{"compound": "AsSbS3", "space_group": "C2/m", "system": "neutral Sb vacancy, 30-atom cell", "method": "rVV10", "remark": "doubtful", "net spin magnetic moment per cell [μB]": 0.175, "largest local spin magnetic moment μ_spin [μB]": 0.017}
{"compound": "MnVO4", "space_group": "Cmmm", "system": "(100) surface, 6.3 Å film", "method": "DFT (PBEsol)", "electronic DOS in a window of about ±0.2 eV centered on the Fermi energy [states/eV per atom]": 0.411, "spin polarization P close to the Fermi level [%]": -27.26, "largest local spin magnetic moment μ_spin [μB]": 2.602}
{"compound": "LiGdAg2", "space_group": "P4/mmm", "method": "DFT (PBEsol)", "net magnetic moment μ [μB/atom]": 1.84}
{"compound": "WMoS2Te2", "space_group": "P-6m2", "system": "Re substituting for Mo, under -1.6% of biaxial strain in the (0001) plane (on the ordered crystal's own axes), 1 in 4", "method": "DFT-LDA", "computed energy gap between occupied and unoccupied states [eV]": 0.000}
{"compound": "tetragonal gold(I) iodide", "space_group": "P42/ncm", "system": "free-standing 2D crystal, 2 layers thick", "method": "r2SCAN+rVV10", "mh* (harmonic average over directions) [mₑ]": 0.393}
{"compound": "tetragonal ZnInGaTe4", "space_group": "I-4", "method": "DFT (PBE)", "mh* (harmonic average over directions) [mₑ]": 0.196, "max. Γ phonon freq. (computed cell) [cm-1]": 199.0, "ΔE_mix vs. I-4 ZnIn2Te4 and I-4 ZnGa2Te4 [meV/atom]": 2.106}
{"compound": "hexagonal VNbC2", "space_group": "P-6m2", "system": "v_Nb (q = 0) center, 36-atom simulation cell", "method": "DFT (PBEsol)", "electronic DOS in a window of about ±0.4 eV centered on the Fermi energy [states/eV per atom]": 0.679}
{"compound": "B2 KCl", "space_group": "Pm-3m", "system": "(110) surface, 10.9 Å film", "method": "DFT (PBE)", "E_surf [J/m²]": 0.18, "measured": "KCl (Fm-3m): surface energy = 0.11 J/m² (298 K)"}
{"compound": "IrPtSi2", "space_group": "P21/m", "method": "SevenNet-l3i5 (machine-learned potential)", "volume per atom [Å³/atom]": 15.1}
{"compound": "tetragonal hafnium oxide", "space_group": "P42/nmc", "method": "SevenNet-0 (machine-learned potential)", "volume per atom [Å³/atom]": 11.3, "measured": "HfO2 (P21/c): volume = 11.53 Å³/atom (diffraction)"}
{"compound": "tetragonal indium bismuthide", "space_group": "P4/nmm", "method": "DFT (PBEsol)", "Fermi velocity averaged over the Fermi surface [10⁵ m/s]": 6.673}
{"compound": "monoclinic Y2ScAl2InN6", "space_group": "C2/m", "method": "r2SCAN meta-GGA", "mh* (harmonic average over directions) [mₑ]": 0.441, "ΔE_mix vs. C2/m Y2Sc3InN6 and C2/m Y2Al3InN6 [meV/atom]": 51.81}
{"compound": "orthorhombic ZrPtGe2", "space_group": "Pmn21", "method": "MACE-MPA-0 (machine-learned potential)", "volume per atom [Å³/atom]": 18.5}
{"compound": "tetragonal GaNO4 (1 0 0) surface", "space_group": "I-4", "system": "thickness t = 6.8 Å", "method": "HSE06@PBE", "computed energy band gap [eV]": 4.50}
{"compound": "monoclinic HfSSe", "space_group": "C2/m", "system": "free-standing 2D crystal, 1-layer", "method": "PBE+D3(BJ)", "electron affinity χ [eV]": 5.14}
{"compound": "TlBiSe2", "space_group": "R-3m", "system": "neutral Bi-on-Tl antisite, 28-atom cell", "method": "DFT (PBE)", "mean outward relaxation of the nearest neighbours around the defect [angstrom]": -0.195, "greatest distance moved by any host atom [angstrom]": 0.203}
{"compound": "monoclinic ordered Sn0.5Si0.5O2", "space_group": "P21", "method": "PBE+D3(BJ)", "computed energy band gap [eV]": 2.37}
{"compound": "MgZnO2", "space_group": "P3m1", "system": "(11-20) surface, 9.8 Å film", "method": "rSCAN", "computed energy band gap [eV]": 2.59, "measured": "Mg0.5Zn0.5O (alloy): band gap = 4.5 eV (film, metastable solid solution)"}
{"compound": "monoclinic SnGe2N4", "space_group": "P21/m", "method": "r2SCAN meta-GGA", "D_calc [g/cm³]": 5.537, "mean nearest-neighbour distance [angstrom]": 1.862, "lattice parameter a [angstrom]": 8.267, "cell length b [angstrom]": 3.187, "lattice parameter c [angstrom]": 8.340, "β (conventional cell) [°]": 119.1}
{"compound": "YInScAlN4", "space_group": "Cm", "method": "DFT (PBE)", "lattice parameter a [angstrom]": 12.53, "cell length b [angstrom]": 3.507, "lattice parameter c [angstrom]": 6.098, "D_calc [g/cm³]": 4.663, "mean nearest-neighbour distance [angstrom]": 2.029, "β (conventional cell) [°]": 118.1}
{"compound": "orthorhombic InGaAl4As6", "space_group": "C222", "method": "PET-OMat-S (machine-learned potential)", "ΔEf [eV atom⁻¹]": -0.41}
{"compound": "monoclinic Mg2CdZnO4", "space_group": "Pm", "system": "Mg_Zn (q = 0) center, 32-atom simulation cell", "method": "DFT (PBE)", "mean outward relaxation of the nearest neighbours around the defect [angstrom]": -0.020, "greatest distance moved by any host atom [angstrom]": 0.035}
{"compound": "monoclinic ordered SnS0.5Se1.5", "space_group": "P21/m", "system": "free-standing 2D crystal, 1-layer", "method": "PBE+D3(BJ)", "E_vac − E_VBM [eV]": 5.97}
{"compound": "trigonal Hg6SeTe5", "space_group": "P3m1", "system": "V_Hg (q = 0) center (site 2 of 6), 36-atom simulation cell", "method": "PBEsol+D3(BJ)", "computed energy gap between occupied and unoccupied states [eV]": 0.000}
{"compound": "tetragonal ordered Na0.5K0.5Cl", "space_group": "P4/mmm", "method": "RPBE", "volume per atom [Å³/atom]": 30.8}
{"compound": "trigonal ordered Cd0.5Zn0.5Se (11-20) surface", "space_group": "P3m1", "system": "thickness t = 12.4 Å", "method": "r2SCAN+D3(BJ)-ATM", "E_vac − E_VBM [eV]": 5.97}
{"compound": "hexagonal lead bromide", "space_group": "P63mc", "system": "V_Pb (q = 0) center, 24-atom simulation cell", "method": "rev-vdW-DF2", "mean outward relaxation of the nearest neighbours around the defect [angstrom]": 0.023, "greatest distance moved by any host atom [angstrom]": 0.326}
{"compound": "trigonal HfPt2SeTe5", "space_group": "P3m1", "system": "P_Te center (site 4 of 5), substituted fraction x = 1/20", "method": "PBE+D3(BJ)", "substitution energy [eV]": 0.50}
{"compound": "Ca5Si3", "space_group": "Fmmm", "system": "Sn substituting for Si (8-fold site), 1 in 12", "method": "DFT (PBEsol)", "remark": "doubtful", "electronic DOS in a window of about ±0.4 eV centered on the Fermi energy [states/eV per atom]": 0.408}
{"compound": "rock-salt tin telluride", "method": "DFT (PBEsol)", "volume per atom [Å³/atom]": 30.9, "measured": "volume = 31.55 Å³/atom (diffraction)"}
{"compound": "tetragonal Hf2Cd (0 0 1) surface", "space_group": "I4/mmm", "system": "thickness t = 6.9 Å", "method": "DFT-LDA", "electronic DOS in a window of about ±0.2 eV centered on the Fermi energy [states/eV per atom]": 2.049}
{"compound": "tetragonal Na5CoSO2", "space_group": "P4/mmm", "system": "Na_i (q = 0) center, 36-atom simulation cell", "method": "DFT (PBE)", "greatest distance moved by any host atom [angstrom]": 0.150}